- S₂Sb₂Se [R-3m, rhombohedral]: r2SCAN+D4 calculated direct band gap 0.71 eV [measured: S2Sb2Se (alloy, Pnma): band gap = 1.42 eV (film, optical transmission)]